Simulation summary

Within PBEsol, Be2Mg2Se3S (Cm) (remark: doubtful) is found to have an electron effective mass of 0.54 m0.
Experimentally, Mo (Im-3m) has a product of resistivity and mean free path of 7.7 10⁻¹⁶ Ω m² (film, 295 K, by Fuchs' model, Fuchs-Sondheimer fit of resistivity against thickness). Experimentally, unstrained Mo (Im-3m) has a plasma energy of 7.46 eV (Drude fit by eye to infrared optical constants). Within revTPSS, Mo (Im-3m) (-1% uniaxial strain along [110]) is found to have an electronic density of states near the Fermi level (within about 0.2 eV) of 0.607 states/eV per atom, an average Fermi velocity of 8.018 10⁵ m/s, an intraband plasma frequency ω_p (isotropic average) of 8.655 eV and a product of resistivity and electron mean free path, averaged over directions of 6.053 10⁻¹⁶ Ω m².